Ta$_5$C$_3$P$_2$ (R$\bar{3}$m)
functional: SOGGA
enthalpy of formation: -0.8 eV per atom

Y$_3$MnAl$_3$SiGe (P$\bar{6}$), FM state
functional: HSE
remark: doubtful: it includes the strain energy of another functional's geometry
enthalpy of formation: -0.6 eV per atom

Ni$_5$Cu (P$\bar{6}$m2), biaxial ε$_∥$ = -1.5%, (0001) plane
functional: HSE
magnetic moment: 0.7 μB/atom

MoAg (Pmma)
functional: PBEsol+DMFT
largest lasting magnetic moment of any d shell in the paramagnetic regime: 0.163 μB
largest instantaneous d-electron local moment: 1.806 μB
quasiparticle mass enhancement factor m*/m$_b$: 1.158

InSnCrF$_6$ (P3)
functional: r²SCAN+rVV10
remark: doubtful
volume per atom: 15 Å3/atom

FeNi (Pmma), lattice fixed to that of FePd
functional: r²SCAN
magnetic moment: 1.9 μB/atom
experiment: unstrained Fe0.5Ni0.5 (alloy, Fm-3m): saturation moment per atom 1.56 μB (single crystal, 300 K, disordered, volume magnetization)

W5Mo7 (P2/m), -1% biaxial strain in the (001) plane
functional: r²SCAN
lattice constant a: 5.418 Å
cell length b: 4.434 Å
cell parameter along the c axis: 7.813 Å
calculated density: 14.08 g/cm^3
mean nearest-neighbor separation: 2.708 Å
shortest Mo–neighbor distance in the first coordination shell: 2.706 Å

FrK$_2$AgAu$_2$Sb$_2$ (C2/m)
functional: GGA-PBEsol
minimum optical phonon frequency ω$_{min}$ at the Γ point (imaginary modes negative): 34.73 cm^-1
strong-absorption onset (α = 10 μm⁻¹): 1.472 eV
589 nm reflectivity: 43.17 %
refractive index at a wavelength of 589 nm: 3.750
Im(ñ) at 589 nm: 1.957
refractive index at a wavelength of 193 nm: 1.198

CsRb$_3$Gd$_4$O$_8$ (R$\bar{3}$m)
functional: r²SCAN
CBM effective mass: 0.55 mₑ

CsRb$_3$Pd$_2$H$_8$ (P$\bar{4}$), at 1 GPa
functional: MACE-MPA-0 (machine-learned potential)
volume per atom: 21 Å3/atom

Ni$_3$AuSn$_2$ (P6$_3$/mmc), biaxial ε$_∥$ = +1.5%, (0001) plane
functional: r²SCAN
lattice constant a: 5.177 Å
cell parameter along the c axis: 8.702 Å
calculated density: 10.04 g/cm^3
mean nearest-neighbor separation: 2.606 Å
shortest Ni–neighbor distance in the first coordination shell: 2.589 Å
longest Ni–X distance (X = first-shell neighbor): 2.639 Å

CdPt$_4$Zn$_3$ (I4/mmm)
functional: r²SCAN
density of states within about 0.2 eV of the Fermi energy: 0.218 states/eV per atom

KH$_3$Cu$_2$S$_2$O$_{10}$ (C2/m)
functional: r²SCAN
maximum atom-resolved spin moment: 0.706 μB

CaPb$_4$Se$_5$ (I4/m), lattice fixed to that of CaPb$_4$S$_5$
functional: HSE
computed band-gap energy: 1.3 eV

WB$_2$ (R$\bar{3}$m)
functional: rMS-RPBEl
volume per atom: 9 Å3/atom
experiment: WB2 (P6/mmm): volume 8.03 Å³/atom (diffraction)

Pd$_{12}$In$_2$AlGa (I4/mmm)
functional: r²SCAN
computed band-gap energy: 0.0 eV

Mo$_3$Co$_2$NiSi$_3$ (P3m1)
functional: GGA-PBEsol
density of states within about 0.2 eV of the Fermi energy: 0.607 states/eV per atom
Voigt–Reuss–Hill shear modulus: 32.40 GPa
E$_{VRH}$: 92.35 GPa
elastic stiffness c11: 249.1 GPa
elastic stiffness c12: 197.5 GPa
elastic stiffness c13: 163.9 GPa

CS2 (Cmce), at 4 GPa
functional: rVV10
B$_0$: 30 GPa

cubic antiperovskite Ca$_3$SnO
functional: GGA-PBEsol
longitudinal wave speed c$_L$ in a polycrystal: 5.708 km s⁻¹
aggregate shear-wave velocity V$_S$: 3.583 km s⁻¹
Debye temperature derived from elastic moduli: 420.3 K

C$_5$H$_5$ClIN (P2$_1$/m)
functional: DFT-LDA
computed band-gap energy: 2.0 eV

Cs2VBr4I2 (I4/mmm)
functional: GGA-PBEsol
volume per atom: 35 Å3/atom

In$_5$AlP$_5$Sb (Pmm2)
functional: GLLB-SC
computed direct band gap: 0.824 eV

IrNi3Co6Al2 (P3m1), on the lattice of IrNi3Ag6Al2
functional: HSE
computed band-gap energy: 0.0 eV

TaNbCo$_5$Ni (P4/mmm)
functional: HSE
enthalpy of formation: 0.2 eV per atom